Simulation summary

We ran PET-MAD-S 1.6 (machine-learned potential) on GaLuO3 (#146) and found that its C44 is 40.12 GPa. When SnGe6Pb (#156) is calculated with SevenNet-0 (machine-learned potential), the C44 is 8.63 GPa, the polycrystalline Poisson's ratio ν (Hill average) is 0.391, the polycrystalline longitudinal elastic wave velocity vl is 3.042 km/s, the shear sound speed (polycrystalline) is 1.287 km/s and the Debye characteristic temperature from elastic data is 142.8 K. When Ti4FeIr2Ni (#166) is calculated with MACE-MPA-0 (machine-learned potential), the C44 is 40.42 GPa. We ran PET-OMat-S (machine-learned potential) on AgCuSn (#139) and found that its C44 is 21.44 GPa, its polycrystalline Poisson's ratio ν (Hill average) is 0.372, its polycrystalline longitudinal elastic wave velocity vl is 3.607 km/s, its shear sound speed (polycrystalline) is 1.631 km/s and its Debye characteristic temperature from elastic data is 207.0 K. When ZnO (#166) (lattice parameters set to NiO values) is calculated with AM05, the C44 is 135.5 GPa, the polycrystalline Poisson's ratio ν (Hill average) is 0.336, the polycrystalline longitudinal elastic wave velocity vl is 7.666 km/s, the shear sound speed (polycrystalline) is 3.808 km/s and the Debye characteristic temperature from elastic data is 618.1 K. Experiment gives unstrained ZnO (P63mc) a transverse speed of sound of 2.86 km/s (298 K). Experiment gives unstrained ZnO (hexagonal, P63mc) a Poisson's ratio of 0.358 (polycrystal, 293 K). Experiment gives unstrained ZnO (hexagonal, point group 6mm, P63mc) a longitudinal speed of sound of 6400 m/s (single crystal, extensional mode). Experiment gives unstrained ZnO (wurtzite, P63mc) a Debye temperature of 415.8 K (single crystal, 293 K, from elastic constants, ultrasonic pulse). When Mn3TeO6 (#146) is calculated with MACE-MPA-0 (machine-learned potential), the C44 is 36.25 GPa, the polycrystalline Poisson's ratio ν (Hill average) is 0.359, the polycrystalline longitudinal elastic wave velocity vl is 6.153 km/s, the shear sound speed (polycrystalline) is 2.888 km/s and the Debye characteristic temperature from elastic data is 418.5 K. When Mg2Hg2Se3Te (P3m1) is calculated with PET-MAD-S 1.6 (machine-learned potential), the C44 is 10.55 GPa, the polycrystalline Poisson's ratio ν (Hill average) is 0.361, the polycrystalline longitudinal elastic wave velocity vl is 3.300 km/s, the shear sound speed (polycrystalline) is 1.540 km/s and the Debye characteristic temperature from elastic data is 166.6 K. When TaZr2C2Si (#156) is calculated with PET-OMat-S (machine-learned potential), the C44 is 132.2 GPa, the polycrystalline Poisson's ratio ν (Hill average) is 0.247, the polycrystalline longitudinal elastic wave velocity vl is 6.476 km/s, the shear sound speed (polycrystalline) is 3.752 km/s and the Debye characteristic temperature from elastic data is 509.6 K. When Bi3TeSe2 (#164) is calculated with PET-OMat-S+D3(BJ) (machine-learned potential), the C44 is 27.11 GPa. When Be2PI (#156) is calculated with PET-OMat-S+D3(BJ) (machine-learned potential), the C44 is 5.88 GPa and the polycrystalline Poisson's ratio ν (Hill average) is 0.294. When Pt (#225) is calculated with r²SCAN, the C44 is 55.74 GPa, the polycrystalline Poisson's ratio ν (Hill average) is 0.414, the polycrystalline longitudinal elastic wave velocity vl is 3.963 km/s, the shear sound speed (polycrystalline) is 1.518 km/s and the Debye characteristic temperature from elastic data is 206.0 K. In the lab, Pt (Fm-3m) shows a C44 of 77 GPa (extrapolated to 0 K), a Poisson's ratio of 0.39 (298 K, annealed), a longitudinal speed of sound of 3.96 km/s (298 K), a transverse speed of sound of 1730 m/s (293 K) and a Debye temperature of 230 K (moderate-temperature value). We ran GFN1-xTB (tight binding) on Al4PAs3 (#160) and found that its C44 is 25.80 GPa.